{"compound": "CdGeP₂ chalcopyrite", "system": "platinum incorporated on the germanium sublattice, 1 in 8", "measured": "undoped CdGeP2 (I-42d): band gap 1.8 eV (0 K)", "method": "HSE06", "calculated maximum gap around the Fermi energy [eV]": 0.607, "calculated highest occupied to lowest unoccupied eigenvalue gap [eV]": 0.000}
{"compound": "hexagonal YH₂Cl", "space_group": "P6/mmm, No. 191", "method": "HSE06", "calculated maximum gap around the Fermi energy [eV]": 1.179, "calculated highest occupied to lowest unoccupied eigenvalue gap [eV]": 1.179}
{"compound": "orthorhombic Ba₄BiI₅", "space_group": "Immm, No. 71", "system": "neutral missing iodine atom (6-fold site), 30-atom cell", "method": "DD-RSH-CAM", "remark": "doubtful", "calculated maximum gap around the Fermi energy [eV]": 1.174}
{"compound": "trigonal GaAl₅P₅As", "space_group": "P3m1, No. 156", "system": "neutral phosphorus-on-arsenic antisite defect, 48-atom cell", "method": "PBEsol+D3(BJ)", "calculated maximum gap around the Fermi energy [eV]": 1.273, "calculated highest occupied to lowest unoccupied eigenvalue gap [eV]": 1.273}
{"compound": "rhombohedral Y₃Sc₄N₇", "space_group": "R-3m, No. 166", "method": "HSE06", "calculated maximum gap around the Fermi energy [eV]": 0.891, "calculated highest occupied to lowest unoccupied eigenvalue gap [eV]": 0.891}
{"compound": "tetragonal Sc₄GaN₅", "space_group": "I4/mmm, No. 139", "method": "AK13", "calculated maximum gap around the Fermi energy [eV]": 0.880, "calculated highest occupied to lowest unoccupied eigenvalue gap [eV]": 0.880}
{"compound": "WMoSSe3", "space_group": "P2/m", "method": "HSE03", "calculated maximum gap around the Fermi energy [eV]": 1.162, "calculated highest occupied to lowest unoccupied eigenvalue gap [eV]": 1.162}
{"compound": "orthorhombic Ga₆PAs₅", "space_group": "Pmm2, No. 25", "method": "PBEsol", "calculated maximum gap around the Fermi energy [eV]": 0.608, "calculated highest occupied to lowest unoccupied eigenvalue gap [eV]": 0.608}
{"compound": "CaAl2SiO6", "space_group": "Cc", "system": "Cd substituting for Al (4-fold site), 1 in 8", "method": "r²SCAN0", "calculated maximum gap around the Fermi energy [eV]": 3.479, "calculated highest occupied to lowest unoccupied eigenvalue gap [eV]": 3.128, "total spin moment ms of the cell [Bohr magnetons]": 1, "largest atomic spin magnetic moment [Bohr magnetons]": 0.756}
{"compound": "orthorhombic Al₂O₃", "space_group": "Pbcn, No. 60", "system": "germanium incorporated on the aluminum sublattice, 1 in 16", "measured": "undoped Al2O3 (phase not stated): band gap 9.0 eV", "method": "HSE06", "calculated maximum gap around the Fermi energy [eV]": 3.710, "calculated highest occupied to lowest unoccupied eigenvalue gap [eV]": 1.522, "total spin moment ms of the cell [Bohr magnetons]": 1, "largest atomic spin magnetic moment [Bohr magnetons]": 0.254}
{"compound": "orthorhombic Ba₂Se₃", "space_group": "Cmc2₁, No. 36", "method": "HSE06", "calculated maximum gap around the Fermi energy [eV]": 2.310, "calculated highest occupied to lowest unoccupied eigenvalue gap [eV]": 2.310}
{"compound": "monoclinic Hg₃Zn₂Se₅", "space_group": "Cm, No. 8", "system": "cadmium incorporated on the mercury sublattice (site 2 of 3), 1 in 9", "method": "HSE06", "calculated maximum gap around the Fermi energy [eV]": 0.553, "calculated highest occupied to lowest unoccupied eigenvalue gap [eV]": 0.553}
{"compound": "rhombohedral SrBiFeTiO₆", "space_group": "R3, No. 146", "system": "nitrogen incorporated on the oxygen sublattice (next to 1 Fe and 1 Ti), 1 in 24", "method": "HSE06", "remark": "not the ground state", "calculated maximum gap around the Fermi energy [eV]": 1.464, "calculated highest occupied to lowest unoccupied eigenvalue gap [eV]": 1.464, "total spin moment ms of the cell [Bohr magnetons]": 19, "largest atomic spin magnetic moment [Bohr magnetons]": 4.136}
{"compound": "orthorhombic H₂MoO₃Cl₂", "space_group": "Pmn2₁, No. 31", "method": "GW (G0W0@r²SCAN)", "calculated maximum gap around the Fermi energy [eV]": 4.339, "calculated highest occupied to lowest unoccupied eigenvalue gap [eV]": 4.339}
{"compound": "monoclinic LiAuP₂", "space_group": "Cc, No. 9", "method": "HSE06", "calculated maximum gap around the Fermi energy [eV]": 0.666, "calculated highest occupied to lowest unoccupied eigenvalue gap [eV]": 0.666}
{"compound": "hexagonal LiO", "space_group": "P63/mmc", "system": "Au substituting for Li (site 2 of 2), 2.78% Au", "measured": "undoped LiO (P63/mmc): optical gap 3.0 eV (powder, 295 K, UV/Vis diffuse reflectance)", "method": "HSE06", "calculated maximum gap around the Fermi energy [eV]": 4.192, "calculated highest occupied to lowest unoccupied eigenvalue gap [eV]": 4.192}